Simulation summary

formula & symmetry & case & method & remark & result & measured \\
\hline
BaP2HfO6 & R-3, No. 148 & - & mBEEF & - & formation enthalpy -2.87 eV per atom & - \\
Zr2La2O7 & Fd-3m, No. 227 & ε_biax = +2% in the (001) plane, all other strains zero & HISS & - & calculated lowest direct bandgap 6.401 eV & - \\
Ga2Cr3 & P4/mbm, No. 127 & - & DFT (PBEsol) & not the ground state & formation enthalpy 0.29 eV per atom & - \\
NiAs-type NbS & - & starting from the NiAs-type structure & PET-MAD-S 1.6 (machine-learned potential) & - & average volume per atom 15.7 Å³/atom & volume 15.42 Å³/atom (diffraction) \\